First-principles data

Task: estimate the r2SCAN+rVV10 result for Bi16Al31AuSb16 [C2].
Answer: volume 30.5 Å³/atom

Q: What does PBEsol give for ordered Hf0.2Zr0.8N [R-3m]?
A: The volume is 11.7 Å³/atom.

Q: What does r²SCAN give for Ti2Al2BaO8 [C2/c]?
A: The volume is 16.1 Å³/atom.

Task: estimate the LDA result for Zr2Ge [I4/mcm].
Answer: volume 19.0 Å³/atom

Task: estimate the r2SCAN+rVV10 result for ScK5O4 [Pmmn].
Answer: volume 20.4 Å³/atom

Q: What does HSE06+D3 give for Cu2AgPS4 [Pmn21]?
A: The volume is 18.0 Å³/atom.

Task: estimate the r²SCAN result for AlFe6Ge [P4/mmm].
Answer: volume 11.5 Å³/atom

Q: What does HSEsol give for ordered CuAlSe1.5S0.5 [C2]?
A: The volume is 20.4 Å³/atom.

Task: estimate the r²SCAN result for Ru5PbSr18Na6O36 [P-3].
Answer: volume 14.2 Å³/atom

When Fe2WO6 (Pbcn) is measured, the volume is 10.59 Å³/atom (diffraction).
Task: estimate the HSE06 result for Fe2WO6 [Pbcn].
Answer: volume 10.5 Å³/atom

Q: What does r²SCAN give for GaCu4Y [Cmmm]?
A: The volume is 15.0 Å³/atom.

Q: What does r²SCAN give for ZnTa3N [Cmcm]?
A: The volume is 14.2 Å³/atom.

Q: What does r2SCAN+rVV10 give for ZnSr2AsP [Cmc21]?
A: The volume is 25.9 Å³/atom.

Q: What does r2SCAN+rVV10 give for half-Heusler LiMgP [F-43m]?
A: The volume is 17.8 Å³/atom.

Q: What does r²SCAN give for ordered RhIn0.2Al0.8 [P4/mmm]?
A: The volume is 13.9 Å³/atom.

Experimentally, Mn2YbSb2 (P-3m1) has a volume of 26.35 Å³/atom (diffraction).
Task: estimate the r²SCAN result for Mn2YbSb2 [P-3m1].
Answer: volume 25.6 Å³/atom